According to r2SCAN+U with independent particles and r2SCAN+U's gap, at long wavelengths, cubic perovskite KCoF3 (lattice parameters and atomic positions from r2SCAN+U) has a refractive index (RI) of 1.54 and an optical anisotropy Δn of 0.00216. Measurements on KCoF3 (Pm-3m) find a refractive index of 1.468 (powder, at 589 nm, grain immersion).
According to HSEsol, Ba(N3)2 (P2_1/m) (remark: of the electrons alone, at long wavelengths) has a refractive index (RI) of 1.72 and an optical anisotropy Δn of 0.318.
According to DFT-LDA, Li2MoO4 (R-3) (remark: of the electrons alone, at long wavelengths) has a refractive index (RI) of 1.74 and an optical anisotropy Δn of 0.00146.
At the r2SCAN+rVV10 with independent particles and HSE06's gap, at long wavelengths level, rock salt SrS (Fm-3m) (structure from r2SCAN with the rVV10 vdW correction) shows a refractive index (RI) of 2.07 and an optical anisotropy Δn of 0.000. In the lab, it shows a refractive index of 2.107 (at 589 nm, 298 K).
At the revPBE level, orthorhombic PrScO3 (remark: of the electrons alone, at long wavelengths) shows a refractive index (RI) of 2.21 and an optical anisotropy Δn of 0.0602. As measured, PrScO3 (Pnma) has a refractive index of 2.2 (film, ellipsometry at 400 nm).
According to HSE06+D3, 3R-CuAlO2 (remark: of the electrons alone, at long wavelengths) has a refractive index (RI) of 2.15 and an optical anisotropy Δn of 0.279.
At the r2SCAN+rVV10 with independent particles and HSE06's gap, at 589 nm level, rock salt RbCl (Fm-3m) (structure from r2SCAN with the rVV10 vdW correction) shows a refractive index (RI) of 1.56 and an optical anisotropy Δn of 0.000. In the lab, it shows a refractive index of 1.479 (at 2000 nm).
According to revPBE+D3, tetragonal ZnF2 (remark: of the electrons alone, at long wavelengths) has a refractive index (RI) of 1.59 and an optical anisotropy Δn of 0.0351. Experiment gives it a refractive index of 1.497 (rutile, single crystal).
At the r2SCAN with independent particles and G0W0's gap level, chalcopyrite CdSiAs2 (I-42d) (with r2SCAN cell and atomic positions) (remark: at long wavelengths) shows a refractive index (RI) of 3.25 and an optical anisotropy Δn of 0.0213.
According to B3LYP, Sr(NO3)2 (Pa-3) (remark: of the electrons alone, at long wavelengths) has a refractive index (RI) of 1.53 and an optical anisotropy Δn of 0.000. As measured, Sr(NO3)2 (Pa-3) has a refractive index of 1.5878 (cubic, at 589 nm).
At the HSE06+D3 level, Ba3NiTa2O9 (P-3m1) (remark: of the electrons alone, at long wavelengths) shows a refractive index (RI) of 2.09 and an optical anisotropy Δn of 0.0121.
At the BLYP level, rock salt PbTe (remark: of the electrons alone, at long wavelengths) shows a refractive index (RI) of 4.88 and an optical anisotropy Δn of 0.000. Experimentally, PbTe (Fm-3m) has a refractive index of 5.5 (infrared, over 3.5-40 um).